At the AM05 level, MnRuCo2Ni4 in Pmm2 shows a total magnetic moment per atom of 0.8 Bohr magnetons per atom. At the PBEsol+D3(BJ) level, Zn2InAl3O8 in Cm (-1% uniaxial strain along [100]) shows a strain energy per atom of 0.835 meV per atom and a uniaxial stress σ (positive in tension) of -2.580 GPa. At the HSE06 level, SnGeTe2 in Cm (+3.6% shear strain between [001] and [010]) shows a theoretical Eg of 0.2 eV. At the PBEsol+SOC level, HfZrN2 in P4/mmm (+1% uniaxial strain along [100]) shows a D(E) averaged from about 0.2 eV below to about 0.2 eV above EF of 0.310 states/eV per atom and a mean Fermi velocity ⟨vF⟩ of 9.919 10⁵ m/s. At the GFN1-xTB (tight binding) level, Pb4SnSe5 in I4/mmm (+1.5% shear strain between [100] and [001]) shows a strain energy per atom of 0.281 meV per atom and a shearing stress of 0.226 GPa. According to PBEsol, LiBaF3 in Pm-3m (+1.5% shear strain between [110] and [001]) has an average nearest-neighbour interatomic distance of 2.138 Å, a smallest first-neighbour distance of fluorine of 1.977 Å and a longest center-to-vertex distance in the F coordination polyhedron of 1.977 Å. In experiments on AuSn (P63/mmc), the formation enthalpy is -30.5 kJ/mol (at 273 K, by metal solution calorimetry). At the PBEsol level, delta-AuSn in P6_3/mmc shows a ΔEf of -0.2 eV atom⁻¹. Experiment gives Be5Hf (P6/mmm) a = 4.534, c = 3.471 Å (CaZn5 type, X-ray diffraction) and a density of 6.006 g/cm³ (X-ray density). According to PBEsol, Be5Hf in P6/mmm has an a-axis lattice constant of 4.501 Å, a c lattice constant of 3.423 Å, a calculated density of 6.181 g/cm3 and an average nearest-neighbour interatomic distance of 2.224 Å.